DFT results

In experiments on unstrained Ge (4-layer polytype, P63/mmc), the highest zone-centre phonon is 299 cm⁻¹ (powder, Raman). According to GGA-PBEsol, hexagonal-diamond germanium in P6_3/mmc (-2.4% biaxial strain in the (10-10) plane, other dimensions held) (remark: doubtful: the k-mesh, or the interpolation on it, may be too coarse; without LO-TO splitting) has a highest zone-center phonon frequency of 308 cm⁻¹.

In experiments on Cu3VSe4 (P-43m), the highest zone-centre phonon is 343.3 cm⁻¹ (nanostructure, Raman). At the MACE-MPA-0+D3(BJ) (machine-learned potential) level, sulvanite-type copper vanadium selenide (remark: without LO-TO splitting) shows a highest zone-center phonon frequency of 317 cm⁻¹.

Measurements on unstrained AlAs (zinc blende, F-43m) find a highest zone-centre phonon of 363 cm⁻¹ (Raman). According to GGA-PBEsol, wurtzite AlAs in P63mc (+3.6% biaxial strain in the (10-10) plane, other dimensions held) (remark: without LO-TO splitting) has a highest zone-center phonon frequency of 332 cm⁻¹.

At the SevenNet-0 (machine-learned potential) level, LaO6Sc2Y in P4/mmm (remark: without LO-TO splitting) shows a highest zone-center phonon frequency of 767 cm⁻¹.

In the lab, HfSiO4 (I41/amd) shows a highest zone-centre phonon of 1018 cm⁻¹ (Raman spectroscopy). According to GGA-PBEsol, HfSiO4 in F-43m (remark: without LO-TO splitting) has a highest zone-center phonon frequency of 1062 cm⁻¹.

According to GGA-PBE, BiO2ScTe in I4mm (remark: without LO-TO splitting) has a highest zone-center phonon frequency of 457 cm⁻¹.

According to PET-OMAD-S (machine-learned potential), Si4TaTi3 in Pmmm (remark: without LO-TO splitting) has a highest zone-center phonon frequency of 394 cm⁻¹.

According to GGA-PBEsol, Si2Sn in I-4m2 (+0.8% biaxial strain in the (110) plane) (remark: without LO-TO splitting) has a highest zone-center phonon frequency of 432 cm⁻¹.